Calculated properties

SevenNet-0+D3(BJ) (machine-learned potential) predicts that orthorhombic CuSiO₃ (space group Pmma) (-0.5% biaxial strain parallel to (001)) (remark: not the ground state; without LO-TO splitting) has an ω_max(Γ) of 910 cm^-1. PET-OMat-S+D3(BJ) (machine-learned potential) gives bismuthinite (Bi₂S₃) (space group Pnma) (strained +2.4% in shear between [010] and [100]) (remark: without LO-TO splitting) an ω_max(Γ) of 296 cm^-1. BEEF-vdW gives tetragonal Ba₂RuRhGe₂ (space group P-4m2) (remark: without LO-TO splitting) an ω_max(Γ) of 235 cm^-1. PBEsol gives orthorhombic TiNb₂VN₄ (space group Pmm2) (remark: without LO-TO splitting) an ω_max(Γ) of 693 cm^-1. r2SCAN+D3(BJ) gives cubic YAlF₆ (space group Fm-3m) (remark: without LO-TO splitting) an ω_max(Γ) of 664 cm^-1. r2SCAN+rVV10 predicts that trigonal Sn₃SSe₅ (space group P3m1) (remark: without LO-TO splitting) has an ω_max(Γ) of 315 cm^-1. PBEsol gives wolframite-type NiMoO4 (space group P2/c) (-3% biaxial strain in the (001) plane, other dimensions held) (remark: not the ground state; without LO-TO splitting) an ω_max(Γ) of 802 cm^-1. Experimentally, unstrained NiMoO4 (P2/c) has a highest zone-centre phonon of 852 cm⁻¹ (polycrystal, 295 K, Raman spectroscopy). PBEsol predicts that orthorhombic La₄Se₃O₄ (space group Amm2) (remark: without LO-TO splitting) has an ω_max(Γ) of 470 cm^-1. PBEsol gives hexagonal Ta₄InC₂P (space group P-6m2) (remark: without LO-TO splitting) an ω_max(Γ) of 666 cm^-1. LDA predicts that CdZn2SeTe2 (space group P2) (+2.4% uniaxial strain along [010]) (remark: without LO-TO splitting) has an ω_max(Γ) of 204 cm^-1. PET-OMAD-S (machine-learned potential) gives rhombohedral Mg₂HgZn₂Te₅ (space group R3m) (pressure: 2 GPa) (remark: without LO-TO splitting) an ω_max(Γ) of 295 cm^-1. EAM (force field) gives monoclinic Ta₅Pt (space group C2/m) ((100) plane strained biaxially by +1.5%, remaining dimensions unchanged) (remark: without LO-TO splitting) an ω_max(Γ) of 154 cm^-1.